Computed values

PET-OMat-S (machine-learned potential) predicts that MgZnSe2 (space group P-4m2) (at 4 GPa) has a mean atomic volume of 24 Å^3/atom. PBEsol gives L12 TiPt₃ (at 8 GPa) a mean atomic volume of 14 Å^3/atom. In the lab, TiPt3 (Pm-3m) at ambient pressure shows a volume of 14.80 Å³/atom (diffraction). PET-OMat-S (machine-learned potential) gives InAlN₂ (space group R3̄m, #166) (at 12 GPa) a mean atomic volume of 10 Å^3/atom. PET-OMAD-S (machine-learned potential) predicts that CrVO4-type gallium phosphate has a mean atomic volume of 10 Å^3/atom. Measurements on GaPO4 (P3121) find a volume of 12.74 Å³/atom (293 K, diffraction). r²SCAN gives Ca₄BiTe₂Br (space group I4/mmm, #139) (at 1.5 GPa) a mean atomic volume of 31 Å^3/atom. SCAN+rVV10 gives MgHfAg2 (space group Fm-3m) a mean atomic volume of 18 Å^3/atom. HSE06 predicts that TaIrPtZn (space group I4̄m2, #119) has a mean atomic volume of 15 Å^3/atom. r²SCAN gives Pd₅Sn (space group C2/m, #12) (-1.5% biaxial strain in the (010) plane) a mean atomic volume of 15 Å^3/atom. HSE06 predicts that CdRhPdZn (space group F-43m) has a mean atomic volume of 15 Å^3/atom. MACE-MPA-0 (machine-learned potential) predicts that CsKLi₂O₂ (space group Cm, #8) has a mean atomic volume of 19 Å^3/atom. LDA gives In5GaSe3S3 (space group P3m1) (+1.5% biaxial strain in the (0001) plane) a mean atomic volume of 26 Å^3/atom. HSE06 gives Ga₅AlP₂As₄ (space group R3, #146) (+1.2% uniaxial strain along [1-100]) a mean atomic volume of 22 Å^3/atom. PBEsol predicts that Ga₄N₂PAs (space group Pm, #6) has a mean atomic volume of 16 Å^3/atom. HSE12s predicts that MgSnPbAs₂ (space group Cm, #8) has a mean atomic volume of 26 Å^3/atom. PBEsol predicts that L12 TiPd₃ (-1% biaxial strain in the (001) plane) has a mean atomic volume of 14 Å^3/atom. In the lab, unstrained TiPd3 (Pm-3m) shows a volume of 13.94 Å³/atom (diffraction). PBEsol predicts that Rb₂PbBrI₃ (space group Immm, #71) has a mean atomic volume of 47 Å^3/atom. r²SCAN gives Mg3Pd2Cu (space group P4/mmm) a mean atomic volume of 16 Å^3/atom. HSE06 predicts that delafossite CuFeO2 (space group R-3m) has a mean atomic volume of 11 Å^3/atom. Experimentally, CuFeO2 (R-3m) has a volume of 11.41 Å³/atom (diffraction). PBEsol predicts that Cu₅Al (space group F4̄3m, #216) has a mean atomic volume of 12 Å^3/atom. r2SCAN-L gives double perovskite Ba₂ScTaO₆ a mean atomic volume of 14 Å^3/atom. PET-MAD-S 1.6 (machine-learned potential) gives PdAl₂ (space group Fm3̄m, #225) a mean atomic volume of 17 Å^3/atom. PBEsol gives BaMoSbO₆ (space group P312, #149) a mean atomic volume of 15 Å^3/atom. r²SCAN gives LiLa2CuO2S2 (space group P-4m2) (-0.8% biaxial strain in the (100) plane) a mean atomic volume of 17 Å^3/atom. PET-OMat-S (machine-learned potential) predicts that Mg2AlSi (space group Amm2) has a mean atomic volume of 20 Å^3/atom. PET-OMat-S (machine-learned potential) predicts that Ru5Al (space group P-62m) has a mean atomic volume of 14 Å^3/atom. PET-OMat-S (machine-learned potential) predicts that cubic gallium arsenide (+4.5% uniaxial strain along [001]) has a mean atomic volume of 24 Å^3/atom. Measurements on unstrained GaAs (F-43m) find a volume of 22.59 Å³/atom (diffraction). Stillinger-Weber (force field) gives CdZnS₂ (space group P4̄m2, #115) (+0.8% uniaxial strain along [001]) a mean atomic volume of 22 Å^3/atom. HSE06 gives RhCu2Al2 (space group Cm) a mean atomic volume of 13 Å^3/atom. r²SCAN predicts that Sn₄SeTe₃ (space group Pmmm, #47) has a mean atomic volume of 31 Å^3/atom. PBEsol predicts that SrMn2As2 (space group I4/mmm) (at 0.5 GPa) has a mean atomic volume of 19 Å^3/atom. r²SCAN predicts that MgZnO2 (space group P-4m2) (-3% biaxial strain in the (001) plane) has a mean atomic volume of 12 Å^3/atom. PBEsol gives In₅As₄Sb (space group I4̄, #82) a mean atomic volume of 29 Å^3/atom.